Q: What does PET-OMat-S (machine-learned potential) give for Mo5Ga2C3 in R-3m (remark: without LO-TO splitting)?
A: The highest optical phonon frequency at Γ is 600 cm⁻¹.

Task: estimate the HSE06 hybrid DFT result for Ti3NbCo2 in P4/mmm (remark: without LO-TO splitting).
Answer: highest optical phonon frequency at Γ 329 cm⁻¹

Task: estimate the MACE-MPA-0 (machine-learned potential) result for GdSc2ZnN in P4/mmm (remark: without LO-TO splitting).
Answer: highest optical phonon frequency at Γ 385 cm⁻¹

Task: estimate the DFT (PBEsol) result for Zr5Zn2C3 in R-3m (remark: without LO-TO splitting).
Answer: highest optical phonon frequency at Γ 593 cm⁻¹

Task: estimate the DFT (PBEsol) result for Y3Cd4Al2 in C2/m (remark: without LO-TO splitting).
Answer: highest optical phonon frequency at Γ 272 cm⁻¹

Q: What does MACE-MPA-0+D3(BJ) (machine-learned potential) give for CS2 in Pnma (at 1 GPa) (remark: doubtful: it relaxed to a cell whose proportions differ from the given one's by over 8%; without LO-TO splitting)?
A: The highest optical phonon frequency at Γ is 1540 cm⁻¹.
As measured, CS2 (Cmce) at ambient pressure has a highest zone-centre phonon of 1530 cm⁻¹ (ATR infrared).

Task: estimate the r2SCAN meta-GGA result for Hf3C2N in P-3m1 (remark: without LO-TO splitting).
Answer: highest optical phonon frequency at Γ 660 cm⁻¹

Q: What does PET-OMAD-S+D3(BJ) (machine-learned potential) give for ZnAs2Te in R3m (remark: without LO-TO splitting)?
A: The highest optical phonon frequency at Γ is 268 cm⁻¹.

Task: estimate the SevenNet-l3i5 (machine-learned potential) result for MnNi5 in Cmmm (remark: without LO-TO splitting).
Answer: highest optical phonon frequency at Γ 278 cm⁻¹

Q: What does DFT (PBEsol) give for BaCaZn2 in R3m (remark: without LO-TO splitting)?
A: The highest optical phonon frequency at Γ is 177 cm⁻¹.

Q: What does PET-MAD-S 1.6 (machine-learned potential) give for Sr2SiTeSe3 in P21/m (remark: without LO-TO splitting)?
A: The highest optical phonon frequency at Γ is 437 cm⁻¹.

Q: What does DFT (PBEsol) give for Nb5Ta in P-62m (remark: without LO-TO splitting)?
A: The highest optical phonon frequency at Γ is 240 cm⁻¹.

Q: What does PET-OMat-S (machine-learned potential) give for SrSiVSbO8 in P3 (remark: without LO-TO splitting)?
A: The highest optical phonon frequency at Γ is 920 cm⁻¹.

Task: estimate the DFT (PBEsol) result for Zn4MnSe4Te in I-4 (remark: without LO-TO splitting).
Answer: highest optical phonon frequency at Γ 227 cm⁻¹

Task: estimate the MACE-MPA-0 (machine-learned potential) result for Sc3BiTe5Se in P2_1/m (remark: without LO-TO splitting).
Answer: highest optical phonon frequency at Γ 231 cm⁻¹

Task: estimate the PET-OMAD-S (machine-learned potential) result for Ca5Cd4Al in P4/mmm (remark: without LO-TO splitting).
Answer: highest optical phonon frequency at Γ 211 cm⁻¹

Task: estimate the MACE-MPA-0 (machine-learned potential) result for In5GaP3Sb3 in P3m1 (remark: without LO-TO splitting).
Answer: highest optical phonon frequency at Γ 315 cm⁻¹

Task: estimate the rigid-ion Morse (force field) result for Li2GeO3 in Cc (remark: without LO-TO splitting).
Answer: highest optical phonon frequency at Γ 897 cm⁻¹

Q: What does SevenNet-l3i5 (machine-learned potential) give for CaRhCl6 in R-3 (remark: without LO-TO splitting)?
A: The highest optical phonon frequency at Γ is 308 cm⁻¹.

Task: estimate the DFT (PBEsol) result for Ti2FePtCo2Al2 in P-4m2 (remark: without LO-TO splitting).
Answer: highest optical phonon frequency at Γ 368 cm⁻¹

Q: What does PET-OMAD-S (machine-learned potential) give for In2AlP2As in I4/mmm (remark: without LO-TO splitting)?
A: The highest optical phonon frequency at Γ is 240 cm⁻¹.

Q: What does DFT (PBEsol) give for HfPdCuIn in F-43m (remark: without LO-TO splitting)?
A: The highest optical phonon frequency at Γ is 163 cm⁻¹.

Q: What does MACE-MPA-0 (machine-learned potential) give for Zr3MoCN3 in P4/mmm (remark: without LO-TO splitting)?
A: The highest optical phonon frequency at Γ is 468 cm⁻¹.

Task: estimate the EAM (force field) result for WTa3Co7Cu in P3m1 (remark: without LO-TO splitting).
Answer: highest optical phonon frequency at Γ 406 cm⁻¹